According to AM05, FeTe₂O₅Br (P2₁/c) has a lattice constant a of 13.471 Å, a lattice constant b of 6.628 Å, a lattice constant c of 14.385 Å and a cell angle β of 108.19 degrees.

At the OFR2 level, cubic ruthenium diselenide shows a lattice constant a of 5.938 Å. In experiments on RuSe2 (Pa-3), a = 5.933 Å (pyrite).

At the RPBE level, LaAl (Cmcm) shows a lattice constant a of 9.566 Å, a lattice constant b of 7.837 Å and a lattice constant c of 5.832 Å.

According to AM05, TaFe₂ (P6₃/mmc) has a lattice constant a of 4.694 Å and a lattice constant c of 7.713 Å. As measured, it has a = 4.81, c = 7.86 Å (C14).

According to PBEsol, BaIn₂O₄ (P2₁/c) has a lattice constant a of 10.395 Å, a lattice constant b of 5.833 Å, a lattice constant c of 14.416 Å and a cell angle β of 109.89 degrees.

According to BLYP, claudetite (arsenious oxide) (P2₁/c) (remark: it relaxed far from the starting structure) has a lattice constant a of 4.803 Å, a lattice constant b of 19.889 Å, a lattice constant c of 7.390 Å and a cell angle β of 126.87 degrees. Experimentally, As2O3 (P21/c) has a = 4.546, b = 13.001 Å (X-ray diffraction, on the paper's own axes).

At the HSEsol level, A15 Nb₃Au shows a lattice constant a of 5.169 Å. Experiment gives it a = 5.208 Å (diffraction).

At the PBE0 level, B₄C (tetraboron carbide) (Cm) shows a lattice constant a of 8.730 Å, a lattice constant b of 5.579 Å, a lattice constant c of 5.030 Å and a cell angle β of 118.82 degrees.

According to r2SCAN0, RbSn₂Br₅ (I4/mcm) has a lattice constant a of 8.480 Å and a lattice constant c of 15.006 Å. In the lab, RbSn2Br5 (I4/mcm) shows a = 8.433, c = 14.735 Å (tetragonal, (NH4)Pb2Br5 type, 295 K, neutron powder diffraction).

According to vdW-DF3-opt2, A15 V3Ga (Pm-3n) has a lattice constant a of 4.745 Å. Measurements on it find a = 4.816 Å (A15).

At the r2SCAN level, calcite-type gallium orthoborate shows a lattice constant a of 4.577 Å and a lattice constant c of 14.221 Å. Experimentally, GaBO3 (R-3c) has a = 4.571, c = 14.192 Å (single crystal, 293 K, single-crystal X-ray diffraction).

According to PBE, NaInTe₂ (I4/mcm) has a lattice constant a of 8.419 Å and a lattice constant c of 7.274 Å. In the lab, NaInTe2 (I4/mcm) shows a = 8.33, c = 7.27 Å.

According to PBEsol, orthorhombic barium dibromide (Pnma) has a lattice constant a of 8.153 Å, a lattice constant b of 4.902 Å and a lattice constant c of 9.830 Å. As measured, it has a = 8.276, b = 4.956, c = 9.919 Å (quoted from Brackett et al., on the paper's own axes).

At the revPBE+D3 level, Be (P63/mmc) shows a lattice constant a of 2.182 Å and a lattice constant c of 3.447 Å. Measurements on it find a = 2.286, c = 3.584 Å (c.p.h., powder, 297 K, X-ray diffraction).

At the LDA level, CaTe₂O₅ (P2₁/c) shows a lattice constant a of 9.199 Å, a lattice constant b of 5.546 Å, a lattice constant c of 10.874 Å and a cell angle β of 115.14 degrees.

According to optB88-vdW, Nb₂CAs MAX phase has a lattice constant a of 3.347 Å and a lattice constant c of 11.965 Å. Measurements on Nb2CAs (P63/mmc) find a = 3.324 Å (powder, X-ray diffraction).

According to vdW-DF2, gamma-indium(II) selenide (R3m) has a lattice constant a of 4.253 Å and a lattice constant c of 25.885 Å. In experiments on InSe (R3m), a = 4.001 Å (γ, single crystal).

According to BLYP, δ′-LiAl₃ has a lattice constant a of 4.084 Å. When LiAl3 (Pm-3m) is measured, a = 4.01 Å (δ' (L1_2), precipitate in Al-Li alloys).

At the r2SCAN-L level, antifluorite dimagnesium silicide shows a lattice constant a of 6.288 Å. In the lab, it shows a = 6.39 Å (fluorite, X-ray powder diffraction).

At the revPBE+D3 level, russellite bismuth tungsten oxide shows a lattice constant a of 5.484 Å, a lattice constant b of 16.494 Å and a lattice constant c of 5.474 Å. When it is measured, a = 5.437, b = 16.43, c = 5.458 Å (diffraction, on the paper's own axes).

According to revTPSS, rock salt potassium bromide has a lattice constant a of 6.681 Å. As measured, it has a = 6.599 Å (rock salt).

According to PBE+D3, cubic Laves phase ScAl₂ has a lattice constant a of 7.488 Å. In the lab, it shows a = 7.58 Å (Cu2Mg type).

At the r2SCAN+U level, LiMnPO₄ (lithium manganese(II) phosphate) (Pnma) shows a lattice constant a of 10.440 Å, a lattice constant b of 6.105 Å and a lattice constant c of 4.728 Å. In the lab, LiMnPO4 (Pnma) shows a = 10.456 Å (olivine, powder XRD, on the paper's own axes).

At the HSE06 level, cubic Laves phase YIr₂ shows a lattice constant a of 7.514 Å. As measured, it has a = 7.5 Å (diffraction).

At the vdW-DF-cx level, rock-salt BaO (Fm-3m) shows a lattice constant a of 5.499 Å. Experiment gives it a = 5.523 Å (face-centred cubic).

According to HSEsol, tetragonal BiOCl (P4/nmm) has a lattice constant a of 3.848 Å and a lattice constant c of 7.435 Å. In the lab, BiOCl (P4/nmm) shows a = 3.883, c = 7.347 Å (tetragonal).

At the PBEsol level, YGa₂ (P6/mmm) shows a lattice constant a of 4.169 Å and a lattice constant c of 4.027 Å. When it is measured, a = 4.217, c = 4.111 Å (AlB2 type).

According to PBE, zinc blende copper monochloride (F-43m) has a lattice constant a of 5.423 Å. Experimentally, CuCl (F-43m) has a = 5.416 Å (nantokite).

At the HSEsol level, L21 Ni₂TiGa shows a lattice constant a of 5.779 Å. As measured, it has a = 5.88 Å (diffraction).

According to optB86b-vdW, CoGa2O4 (Imma) has a lattice constant a of 5.728 Å, a lattice constant b of 5.980 Å and a lattice constant c of 8.462 Å.

According to LDA, perovskite potassium trifluorocobaltate(II) (Pm-3m) has a lattice constant a of 3.942 Å. When it is measured, a = 4.069 Å (perovskite).

According to BEEF-vdW, Pb₄(BO₃)₂(SO₄) (P2₁/c) has a lattice constant a of 7.134 Å, a lattice constant b of 16.292 Å, a lattice constant c of 9.849 Å and a cell angle β of 109.85 degrees.